Computed values

compound, symmetry, case, observed, method, remark, calculated bandgap [eV]
AlGa₂ScN₄, "R3̄m, No. 166", -, -, r²SCAN, -, 1.92
TiZrO₄, "I4̄m2, No. 119", -, "TiZrO4 (alloy, Pbcn): band gap = 3.65 eV (diffuse reflectance at room temperature)", HSE, -, 3.74
Ga₆InAs₅Sb₂, "Imm2, No. 44", -, -, HSE, -, 0.53
CdGa4P4Se, R3m, -, -, r2SCAN+D3(BJ), -, 1.75
Ir₃Fe, "P6₃/mmc, No. 194", -, -, HSE, not the ground state, 0.00
TaFeF₆, "Fm3̄m, No. 225", uniaxial [001] strain of -1%, -, r²SCAN, -, 0.00
GaFrO₂, "I4̄2d, No. 122", (001) plane strained biaxially by -1.2%, -, HSE, -, 4.57
ZnAuPd, "I4mm, No. 107", (001) plane strained biaxially by +2.25%, -, r2SCAN+SOC, -, 0.00